First-principles data

r²SCAN gives the (111) Pd₃Mn₂ surface (space group Cmmm) an electron work function of 4.28 eV.
r²SCAN gives the (301) surface of Nb5Si3 (space group I4/mcm) a surface energy per unit area of 2.52 J/m².
r²SCAN predicts that the (110) surface of ZrVMo (space group Imma) has an electron work function of 3.80 eV.
HSE06+D3 predicts that CsKSn2O3 (space group R-3m) has a V/N of 22.9 A^3/atom.
HSE predicts that SnPb₂O₄ (space group Pbam) has a computed VBM–CBM gap of 3.23 eV.
As measured, TaP (tetragonal, I41md) has a density of 11.15 g/cm³ (theoretical density). r²SCAN predicts that TaP (space group Fm3̄m) (no spin) has a crystal density of 10.98 g cm⁻³, an atomisation energy per atom of 6.12 eV atom⁻¹ and an electronic density of states at the Fermi level N(EF) of 0.652 per eV per atom.
r²SCAN+rVV10 gives CdMg₄Se₅ (space group I4̄) a V/N of 26.5 A^3/atom.
HSE gives K2Ge2O5 (space group Cc) a net magnetic moment μ of 0.00 μ_B/atom.
r²SCAN predicts that BiScS3 (space group R3c) has a bulk modulus K of 63 GPa.
r²SCAN+rVV10, without spin-orbit coupling, over all directions predicts that AlGaSrSe₄ (space group P4/nbm) has a me* of 0.33 mₑ.
r²SCAN+rVV10 gives CuKTe (space group P6₃/mmc) a crystal density of 4.56 g cm⁻³, an E_hull (compound itself excluded from the hull) of -3 meV/atom and an atomisation energy per atom of 3.20 eV atom⁻¹.
r²SCAN gives Mg6Ni (space group Cmcm) a ΔEf of -0.03 eV atom⁻¹.
GGA-PBEsol predicts that GaZr₃C (space group Cmcm) has a shear modulus μ of 88 GPa and a Young's modulus of 219 GPa.
r²SCAN predicts that CoZrHfAs (space group P2₁/m) has a net magnetic moment μ of 0.00 μ_B/atom.
r²SCAN gives the (101) OsLaGe₃ surface (space group I4mm) a surface energy per unit area of 1.29 J/m².
the study of a defect (r²SCAN+rVV10, against HSE06's band edges) predicts that interstitial Al in In2Te5(I) (space group Cc) has a defect formation energy at mid-gap under the most favorable growth conditions of 1.85 eV and an energy to form the interstitial from its elemental reservoir at a mid-gap Fermi level of 0.56 eV.
HSE predicts that CsPrZnSe3 (space group Cmcm) (remark: 4f levels left out) has a computed smallest direct band-gap energy Eg,dir of 2.90 eV and a computed Eg (with SOC) of 2.77 eV.
a hybrid's calculation of manganese's light (HSE06 ΔSCF on r²SCAN+U's structure, scaled to measurement) predicts that BaZn₂As₂O₈ (space group P2₁/c) (ion: Mn2+) has a luminescence energy of divalent manganese of 1.761 eV.
r²SCAN+rVV10 predicts that PdCd₂₄Hg₇Te₃₂ (space group P2) has a ΔEf of -0.41 eV atom⁻¹.
revTPSS predicts that Zr5Co2 (space group C2/c) has a net magnetic moment μ of 0.00 μ_B/atom.
r²SCAN predicts that Al₃₅SiAs₃₆ (space group P3̄m1) has a crystal density of 4.69 g cm⁻³, an E_hull (compound itself excluded from the hull) of 321 meV/atom, an atomisation energy per atom of 3.54 eV atom⁻¹ and an electronic density of states at the Fermi level N(EF) of 0.13 per eV per atom.
the study of adsorption in HSE06 (starting from r²SCAN's structures) predicts that the (110) surface of B2 ScRh (space group Pm-3m) has an adsorption energy E_ads of CO calculated with the HSE06 hybrid functional of -1.96 eV.
As measured, InGdO3 (P63cm) has a volume of 14.27 Å³/atom (273 K, diffraction). HSE gives InGdO₃ (space group P6₃cm) a V/N of 14.4 A^3/atom.
r²SCAN+rVV10 predicts that Zr₂KTe₆ (space group Amm2) has a particle elongation (Gibbs–Wulff construction) of 2.02, an equilibrium morphology flatness of 1.173, a dominant facet family's share of the equilibrium crystal shape (ECS) area of 52 %, a weighted surface energy γ̄ (Wulff shape) of 0.38 J/m², a formation energy of a 5 nm nanoparticle of -0.864 eV atom⁻¹ and an ECS sphericity of 0.86.